Calculated properties

Within GGA-PBEsol, LiCd2GaTe4 in I-42m is found to have a cell volume per atom of 31.8 Å³ per atom.

YZn4Ga in Cmmm was studied in rMS-RPBEl, where its cell volume per atom equals 17.2 Å³ per atom.

Fe2Pd8Ni in C2/m was studied in GGA-PBEsol, where its cell volume per atom equals 13.8 Å³ per atom.

NaLiAgF6 in P-31c was studied in GGA-PBEsol, where its cell volume per atom equals 12.9 Å³ per atom.

La3Al15Hf5O37 in Cc was studied in r2SCAN meta-GGA (remark: doubtful: the cell isn't fully relaxed), where its cell volume per atom equals 11.0 Å³ per atom.

Within r2SCAN+rVV10, Pb2HgS2Cl2 in C2/m is found to have a cell volume per atom of 28.2 Å³ per atom.

Cd3ZnS3Te in P3m1 (at 4 GPa) was studied in Stillinger-Weber (force field), where its cell volume per atom equals 24.1 Å³ per atom.

KZn4As3 in P4/mmm was studied in PET-OMat-S (machine-learned potential), where its cell volume per atom equals 22.7 Å³ per atom.

Zr4MoN5 in R-3m was studied in PET-OMAD-S (machine-learned potential), where its cell volume per atom equals 11.4 Å³ per atom.

When CrGa (R-3m) is measured, the volume is 13.78 Å³/atom (diffraction). CrGa in P4/nmm was studied in HSE06 hybrid DFT, where its cell volume per atom equals 12.9 Å³ per atom.

Within r2SCAN+D3(BJ), SnMo3S2Se6 in P-6m2 is found to have a cell volume per atom of 20.9 Å³ per atom.

Co3Si in P6_3/mmc (-3% uniaxial strain parallel to [1-100]) was studied in r2SCAN meta-GGA, where its cell volume per atom equals 10.0 Å³ per atom.

Within MACE-MPA-0 (machine-learned potential), LaLu5IrSe2 in Amm2 is found to have a cell volume per atom of 24.8 Å³ per atom.

Within GGA-PBEsol, La2NiPtO6 in C2/m (spins parallel) is found to have a cell volume per atom of 12.1 Å³ per atom.

Within r2SCAN+rVV10, PdS2Br6 in P-1 (at 8 GPa) is found to have a cell volume per atom of 22.4 Å³ per atom.

Within MACE-MPA-0 (machine-learned potential), LaMnNP in P4/nmm ((001)-plane biaxial strain: +3%) is found to have a cell volume per atom of 15.0 Å³ per atom.